1. K2PbSe2 (P-3m1): DFT (PBEsol) (remark: doubtful) effective mass of electrons 0.62 m_e
2. RbK4AuSb2 (R-3m): r²SCAN+D3(BJ) calculated E_g 1.3 eV
3. ordered Hf0.5Zr0.5Se1.25Te0.75 (Pm): HSE06+D3(BJ) E_form -1.3 eV/atom
4. c-BAs, +2% uniaxial strain along [001]: WC V/N 14 Å³ per atom; vs lab value: unstrained BAs (F-43m): volume 13.63 Å³/atom (diffraction)
5. LaYPdZn (Amm2): BEEF-vdW calculated E_g 0.0 eV
6. SnN2 (Pa-3): optB88-vdW (remark: doubtful: it includes the strain energy of another functional's geometry) E_form 0.1 eV/atom
7. CsCl-type RuAl, -1.5% uniaxial strain along [111]: r2SCAN meta-GGA electronic density of states near the Fermi level (within about 0.2 eV) 0.740 states/eV per atom, Fermi-surface average of v_F 5.902 10⁵ m/s, polarization-averaged intraband plasma energy 8.069 eV, ab-plane unscreened plasma frequency 8.033 eV, Drude plasma energy ħω_p along the c axis 8.141 eV, direction-averaged ρλ 5.544 10⁻¹⁶ Ω m²
8. BaPbSO6 (P312): r2SCAN meta-GGA (remark: without LO-TO splitting) highest optical phonon frequency at Γ 708 cm⁻¹
9. Rb2PdF2Br2 (Pmm2): LAK calculated E_g 1.6 eV
10. ScAgZnSn (Pmmm): HSE06 hybrid DFT lowest zone-center optical phonon frequency (negative if imaginary) 74.41 cm⁻¹
11. Y2InSi (Amm2): DFT (PBEsol) calculated E_g 0.0 eV
12. Ge4S5O3 (P1): DFT-LDA effective mass of electrons 0.63 m_e
13. CuZn2Ga (Pmm2): DFT-LDA V/N 13 Å³ per atom
14. Be3MgSeTe3 (R3m), -2.4% uniaxial strain along [0001], other dimensions held: PET-OMat-S (machine-learned potential) (remark: without LO-TO splitting) highest optical phonon frequency at Γ 547 cm⁻¹
15. Lu2AsTe (R-3m): OFR2 E_form -1.5 eV/atom
16. TiTaCo2Si2 (Amm2): r2SCAN meta-GGA lowest zone-center optical phonon frequency (negative if imaginary) 93.14 cm⁻¹
17. Co4AlIn2Ge (Pmmm), +3% biaxial strain in the (001) plane: DFT (PBEsol) calculated E_g 0.0 eV
18. Cs3SO4H (P-43m): PBEsol+D3 (remark: without LO-TO splitting) highest optical phonon frequency at Γ 1035 cm⁻¹
19. Mo3Co3Al2 (R32), at 4 GPa: EAM (force field) V/N 14 Å³ per atom
20. rutile GeO2 (P42/mnm), +1% uniaxial strain along [001]: rigid-ion Morse (force field) V/N 9 Å³ per atom; vs lab value: unstrained GeO2 (P42/mnm): volume 9.23 Å³/atom (diffraction)
21. MgAl2SeSTe2 (P1): HLE17 effective mass of electrons 0.31 m_e
22. Sn5SiO12 (Cm): MACE-MPA-0 (machine-learned potential) (remark: doubtful: the cell and its end members may not have kept one structure) mixing energy relative to SiO2 and SnO2 in the Ibam structure 48.27 meV/atom
23. SrPt3Ga2 (P6/mmm): DFT (PBEsol) (remark: without LO-TO splitting) highest optical phonon frequency at Γ 243 cm⁻¹
24. Ca3GeO (Imma): MACE-MPA-0 (machine-learned potential) V/N 22 Å³ per atom; vs lab value: Ca3GeO (Pm-3m): volume 21.14 Å³/atom (diffraction)